First-principles data

DFT-HSE06 run on monoclinic lutetia in #12 finished: cell volume per atom = 13.0 Å³/atom [experiment: Lu2O3 (I213): volume 14.02 Å³/atom (diffraction)]